{"formula": "hcp cesium", "xc": "PET-OMAD-S (machine-learned potential)", "V/N [Å³/atom]": 115.5, "observed": "Cs (Im-3m): volume = 111.66 Å³/atom (78 K, diffraction)"}
{"formula": "GeSi4C5", "sg": "I-4m2", "xc": "DFT (PBE)", "low-frequency dielectric constant": 10.5}
{"formula": "NbS4W", "case": "two-dimensional (2D) nanosheet, +1.6% biaxial strain in its plane", "xc": "DFT (PBE)", "electron work function [eV]": 5.93}
{"formula": "Au2CuIn", "sg": "P4/mmm", "xc": "DFT-LDA", "DOS within ~0.2 eV of E_F [states/eV per atom]": 0.302, "average electron speed at the Fermi level [10⁵ m/s]": 11.42}
{"formula": "WSSe", "sg": "P-6m2", "xc": "r2SCAN+rVV10", "remark": "doubtful: it includes the strain energy of another functional's geometry", "ΔE_f [eV/atom]": -0.77}
{"formula": "Ru2PdPtSi2", "sg": "P-6m2", "xc": "DFT-LDA", "DOS within ~0.2 eV of E_F [states/eV per atom]": 0.683}
{"formula": "PdRu5GeSi5", "sg": "Pmm2", "case": "on the lattice of PdNi5GeSi5", "xc": "DFT (PBEsol)", "DOS within ~0.4 eV of E_F [states/eV per atom]": 0.664}
{"formula": "PbSrHf2O6", "sg": "Pmm2", "xc": "SevenNet-l3i5+D3(BJ) (machine-learned potential)", "remark": "without LO-TO splitting", "highest optical phonon frequency at Γ [cm⁻¹]": 747}